We ran DFT (r2SCAN) on monoclinic SrCu2Sn2 (space group C2/m) and found that its K_0 is 61 GPa. When 2H-NbTe2 (space group P6_3/mmc) is calculated with r²SCAN+rVV10, the volumetric mass density is 7.02 g/cm³, the formation energy with respect to competing phases is -48 meV atom⁻¹, the atomisation energy per atom is 4.47 eV per atom and the N(E_F) is 0.47 per eV per atom. Experimentally, NbTe2 (C2/m) has a density of 7.6 g/cm³. We ran hybrid DFT (HSE06) on orthorhombic Cs2GeTe4 (space group Pnma) and found that its calculated energy gap is 1.00 eV. When CoNb2O6 (space group P42/mnm) is calculated with hybrid DFT (HSE06), the calculated energy gap is 3.05 eV. We ran DFT (r2SCAN) on tetragonal LaNi2GeAs (space group P4/nmm) and found that its shear modulus of elasticity is 62 GPa and its elastic modulus is 160 GPa. When the (010) surface of Gd2Pt (space group Pnma) is calculated with DFT (r2SCAN), the work function φ is 3.17 eV. When orthorhombic Mn3SiC (space group Cmcm) is calculated with DFT (r2SCAN), the highest magnetic moment on any atom is 2.42 μ_B, the saturation magnetization is 1.58 T, the absolute spin polarisation at the Fermi level is 37 % and the energy by which FM order is favored over the best competing order is 55 meV per magnetic atom. We ran DFT (r2SCAN) on Hf2AlN MAX phase (space group P63/mmc) and found that its average volume per atom is 15.6 A^3/atom. When a (100)-oriented tetragonal HgZn7Sn8As16 surface (space group I-4) is calculated with DFT (r2SCAN), the surface energy γ is 0.64 J m⁻². When a dilute Ca impurity in monoclinic ScHf6N (space group C2/c) is calculated with DFT (r2SCAN), the ΔH_sol(Ca) is 1.54 eV, the enthalpy of solution of Ca at saturation is 1.54 eV and the relaxation volume of the Ca solute is 5.9 Å^3. We ran rev-vdW-DF2 on CdI2-type HfTe2 and found that its volumetric mass density is 8.03 g/cm³, its formation energy with respect to competing phases is -92 meV atom⁻¹ and its N(E_F) is 0.29 per eV per atom. When orthorhombic Tm5URu6 (space group Immm) is calculated with DFT (r2SCAN) (remark: 4f moments left out), the net magnetic moment μ is 0.00 Bohr magnetons per atom. We ran DFT (r2SCAN) on triclinic Ga4GeSi3O14 (space group P1) (spin-unpolarized) and found that its calculated energy gap is 4.17 eV. When Ni2NbBO6 (space group Pnma) is calculated with r²SCAN+U, the shear modulus of elasticity is 91 GPa and the elastic modulus is 235 GPa. We ran hybrid DFT (HSE06) on cubic Ca6TiO8 (space group Fm-3m) and found that its calculated energy gap is 5.25 eV. We ran DFT (r2SCAN) on triclinic Cu4O(PO4)2 (space group P-1) and found that its net magnetic moment μ is 0.00 Bohr magnetons per atom. When orthorhombic Gd2ZrO5 (space group Pnma) is calculated with DFT (r2SCAN), the heat of formation is -3.69 eV per atom. When orthorhombic Pr2AlTe (space group Cmcm) is calculated with DFT (r2SCAN), the lowest energy change on exchanging the positions of two dissimilar atoms is 0.91 eV. When orthorhombic Ca2MoO4 (space group Pbca) is calculated with r²SCAN+U+rVV10, the volumetric mass density is 4.35 g/cm³ and the formation energy with respect to competing phases is 30 meV atom⁻¹. When Ba3(BO3)2 (space group R-3c) is calculated with DFT (r2SCAN), the net magnetic moment μ is 0.00 Bohr magnetons per atom. We ran DFT (r2SCAN) on orthorhombic Ca3AlAs3 (space group Pnma) and found that its average volume per atom is 24.6 A^3/atom. We ran DFT (r2SCAN) on a (11-1)-oriented monoclinic Ga2Si2O7 surface (space group C2/c) and found that its surface energy γ is 0.88 J m⁻². When a neutral Co vacancy in MnFeCo2 (space group P4/mmm) is calculated with DFT (r2SCAN), the total magnetic moment change ΔM upon vacancy formation is -1.75 μ_B. When kalicinite (KHCO3) (scheme: MBD-FI, parts: layers) is calculated with HSE06+MBD-FI (on r²SCAN+rVV10's structures) (remark: unreliable with an alkali metal), the E_exf (HSE06+MBD-FI) is 57.2 meV/Å^2. We ran hybrid DFT (HSE06) on hexagonal La2O3 (space group P-3m1) and found that its average volume per atom is 16.3 A^3/atom. When La2O3 (Ia-3) is measured, the volume is 18.62 Å³/atom (diffraction). When MnAlGe (space group Imm2) is calculated with DFT (r2SCAN), the heat of formation is -0.07 eV per atom. When monoclinic Cr5Se8 (space group C2/m) is calculated with r²SCAN+rVV10, the highest magnetic moment on any atom is 2.98 μ_B, the saturation magnetization is 0.63 T, the absolute spin polarisation at the Fermi level is 84 % and the energy by which FM order is favored over the best competing order is 10 meV per magnetic atom. We ran DFT (r2SCAN) on Na2GeO3 (space group Cmc21) and found that its volumetric mass density is 3.36 g/cm³, its formation energy with respect to competing phases is -60 meV atom⁻¹ and its atomisation energy per atom is 4.37 eV per atom. As measured, it has a density of 3.31 g/cm³ (orthorhombic). We ran DFT (r2SCAN) on tetragonal Sr3SnCl8 (space group I4/mmm) and found that its net magnetic moment μ is 0.00 Bohr magnetons per atom. When tetragonal Ni6CuAl (space group P4/mmm) is calculated with DFT (r2SCAN), the net magnetic moment μ is 0.36 Bohr magnetons per atom. When hexagonal Pt2Si2Sb (space group P6_3/mmc) is calculated with DFT (r2SCAN), the average volume per atom is 18.0 A^3/atom. When monoclinic TlHfF5 (space group P2_1/c) is calculated with DFT (r2SCAN), the calculated energy gap is 5.15 eV.